- C8H10 [Pbca], -4.5% biaxial strain in the (100) plane: HSE06+D3 (remark: doubtful: two programs disagree under rVV10) average volume per atom 9.1 Å3/atom; vs measured: unstrained C8H10 (Pbca): volume = 9.77 Å³/atom (150 K, diffraction)
- CuAl [Pm-3m, no. 221]: EAM (force field) average volume per atom 14.0 Å3/atom; vs measured: CuAl (C2/m): volume = 14.03 Å³/atom (diffraction)